{"formula": "AuSn2In", "sg": "I4/mmm", "xc": "PET-OMAD-S (machine-learned potential)", "remark": "doubtful: it relaxed to a cell whose proportions differ from the given one's by over 8%", "V/N [Å^3/atom]": 23}
{"formula": "ordered Ge0.5Si0.5C", "sg": "R3m, #160", "case": "+0.5% uniaxial strain along [0001]", "xc": "r²SCAN", "V/N [Å^3/atom]": 12}
{"formula": "Heusler Co2MnGa", "case": "-0.8% uniaxial strain along [110]", "xc": "HSE", "remark": "doubtful", "V/N [Å^3/atom]": 13}
{"formula": "ordered Ga0.5Al0.5Sb", "sg": "Pmm2, #25", "xc": "r2SCAN+D4", "V/N [Å^3/atom]": 29}
{"formula": "SrCu2O3", "sg": "Cmmm", "xc": "BLYP", "V/N [Å^3/atom]": 14}
{"formula": "La2SbTe", "sg": "R3m, #160", "xc": "optB88-vdW", "V/N [Å^3/atom]": 35}
{"formula": "ordered In0.5Al0.5As0.5Sb0.5", "sg": "P2221, #17", "xc": "PET-MAD-S 1.6 (machine-learned potential)", "V/N [Å^3/atom]": 29}
{"formula": "VSn3O8", "sg": "Immm, #71", "xc": "GGA-PBEsol", "V/N [Å^3/atom]": 12}
{"formula": "HfTa2C2", "sg": "Immm, #71", "xc": "HISS+SOC", "V/N [Å^3/atom]": 13}
{"formula": "Sr2FeCuO6", "sg": "R-3, #148", "xc": "MACE-MPA-0 (machine-learned potential)", "remark": "doubtful", "V/N [Å^3/atom]": 12}
{"formula": "ordered Cs0.5K0.5TlO", "sg": "Cm, #8", "xc": "r²SCAN", "V/N [Å^3/atom]": 27}
{"formula": "TlInCd2F4Cl2", "sg": "I4mm", "xc": "LDA", "V/N [Å^3/atom]": 19}
{"formula": "CdZn4SeTe4", "sg": "R3m", "xc": "GGA-PBEsol", "V/N [Å^3/atom]": 28}
{"formula": "Pd", "sg": "Fm-3m", "case": "-1.6% uniaxial strain along [111]", "measured": "unstrained Pd (Fm-3m): volume = 14.75 Å³/atom (diffraction)", "xc": "EAM (force field)", "V/N [Å^3/atom]": 15}
{"formula": "ordered In0.5Al0.5N", "sg": "R-3m, #166", "case": "at 10 GPa", "xc": "r2SCAN-L", "V/N [Å^3/atom]": 10}
{"formula": "Ca4H6BrCl", "sg": "C2/m, #12", "xc": "BEEF-vdW", "V/N [Å^3/atom]": 15}
{"formula": "SrIn2PbCl6", "sg": "R3", "xc": "GGA-PBEsol", "V/N [Å^3/atom]": 33}
{"formula": "La3YO8", "sg": "Cm, #8", "xc": "GGA-PBEsol", "V/N [Å^3/atom]": 14}
{"formula": "LiMgInO3", "sg": "Imm2, #44", "xc": "MACE-MPA-0+D3(BJ) (machine-learned potential)", "V/N [Å^3/atom]": 10}
{"formula": "Ga2Se2Te", "sg": "I41md, #109", "case": "-4.5% biaxial strain in the (110) plane", "measured": "unstrained Ga2Se2Te (I41md): volume = 28.26 Å³/atom (diffraction)", "xc": "r2SCANh", "V/N [Å^3/atom]": 27}
{"formula": "CsIrTe2", "sg": "P63/mmc, #194", "xc": "vdW-DF3-opt2", "V/N [Å^3/atom]": 31}
{"formula": "L12 CrPt3", "sg": "Pm-3m", "measured": "volume = 14.52 Å³/atom (diffraction)", "xc": "AM05", "V/N [Å^3/atom]": 14}
{"formula": "Ag2HgSnSeS3", "sg": "Cm, #8", "xc": "BEEF-vdW", "V/N [Å^3/atom]": 27}
{"formula": "CdBiP", "sg": "I212121, #24", "xc": "LDA", "V/N [Å^3/atom]": 25}
{"formula": "Ga3Al3TeSe2S3", "sg": "P31m, #157", "case": "-2% biaxial strain in the (0001) plane", "xc": "HSE06+D3(BJ)", "V/N [Å^3/atom]": 23}
{"formula": "ordered Sc3SiTe1.5Se0.5", "sg": "C2, #5", "xc": "GGA-PBEsol", "remark": "doubtful: it relaxed to a cell whose proportions differ from the given one's by over 8%", "V/N [Å^3/atom]": 22}
{"formula": "HfCuPd3Zn", "sg": "R3m, #160", "xc": "N12", "V/N [Å^3/atom]": 15}
{"formula": "Ba2TiMnSe6", "sg": "P-3m1, #164", "case": "+1.5% biaxial strain in the (0001) plane", "xc": "r²SCAN", "remark": "not the ground state", "V/N [Å^3/atom]": 27}
{"formula": "InGaGe2O7", "sg": "Imma, #74", "xc": "r2SCAN+D3(BJ)", "V/N [Å^3/atom]": 10}
{"formula": "NbTa3Ru2", "sg": "Amm2", "xc": "r²SCAN", "V/N [Å^3/atom]": 16}
{"formula": "GeSO", "sg": "Cm, #8", "xc": "r2SCAN+rVV10", "V/N [Å^3/atom]": 16}
{"formula": "CoNiZn2", "sg": "P4/mmm, #123", "xc": "GGA-PBEsol", "V/N [Å^3/atom]": 11}